Calculated properties

Calculations on Ca4Ag4Bi4Ge4(OH)3Se14Cl (space group P-1, no. 2) with r2SCAN+rVV10 yield a volume of 21.6 Å³ per atom.
Experimentally, Ni2V2O7 (P21/c) has a volume of 11.33 Å³/atom (diffraction). With r2SCAN+rVV10, we obtain for Ni2V2O7 (space group P2_1/c, no. 14) a volume of 11.0 Å³ per atom.
Experimentally, KAu5 (P6/mmm) has a volume of 20.75 Å³/atom (diffraction). Calculations on KAu5 (space group P6/mmm, no. 191) with r2SCAN meta-GGA yield a volume of 21.4 Å³ per atom.
With HSE06 hybrid DFT, we obtain for LaScW2N6 (space group C2/c, no. 15) a volume of 14.4 Å³ per atom.
With HSE06 hybrid DFT, we obtain for AgMgPO4·H2O (space group Pc, no. 7) a volume of 11.0 Å³ per atom.
Calculations on CsNa2Ge3S6 (space group P-1, no. 2) with HSEsol yield a volume of 28.0 Å³ per atom.
Calculations on Co3Au2Al4 (space group I4/mmm, no. 139) with r2SCAN meta-GGA yield a volume of 13.1 Å³ per atom.
With r2SCAN meta-GGA, we obtain for CsGaTe2 (space group C2/c, no. 15) a volume of 42.0 Å³ per atom.
Calculations on In3SbSe3 (space group P3m1, no. 156) with r2SCAN+rVV10 yield a volume of 30.4 Å³ per atom.
With r2SCAN meta-GGA, we obtain for Tc2P (space group Pnma) a volume of 13.4 Å³ per atom.
Calculations on Sc4Cu7Be (space group P-3m1, no. 164) with r2SCAN meta-GGA yield a volume of 14.5 Å³ per atom.
Calculations on Cs3VTe4 (space group Pnma) with r2SCAN+rVV10 yield a volume of 44.0 Å³ per atom.
With r2SCAN meta-GGA, we obtain for LiTa3Os4 (space group I4_1/amd, no. 141) a volume of 15.2 Å³ per atom.
Calculations on Co2RhPt (space group Cmcm, no. 63) with r2SCAN meta-GGA yield a volume of 12.9 Å³ per atom.
With r2SCAN+U, we obtain for CaV2O6 (space group C2/m, no. 12) a volume of 14.2 Å³ per atom.
In the lab, Be2C (Fm-3m) shows a volume of 6.77 Å³/atom (diffraction). Calculations on antifluorite Be2C with r2SCAN meta-GGA yield a volume of 6.7 Å³ per atom.
With r2SCAN meta-GGA, we obtain for Mg2ZrNi (space group Cmcm, no. 63) a volume of 19.5 Å³ per atom.
With r2SCAN+rVV10, we obtain for BiZrTe2 (space group P2_1/m, no. 11) a volume of 34.5 Å³ per atom.
With HSE06 hybrid DFT, we obtain for Tl3AsO4 (space group Pmn2_1, no. 31) a volume of 22.6 Å³ per atom.
Calculations on SrLa11Mo11TcN36 (space group P1, no. 1) with HSEsol yield a volume of 15.8 Å³ per atom.
With r2SCAN meta-GGA, we obtain for Ca5Sn2 (space group Cccm) a volume of 32.5 Å³ per atom.
With r2SCAN+rVV10, we obtain for Mo3SiAs3 (space group P6_3/m, no. 176) a volume of 19.2 Å³ per atom.
Calculations on Tl3Ga5O12 (space group P2_1, no. 4) with r2SCAN meta-GGA yield a volume of 12.6 Å³ per atom.
With r2SCAN meta-GGA, we obtain for Hf3NbFe4Sn4 (space group P-43m, no. 215) a volume of 19.6 Å³ per atom.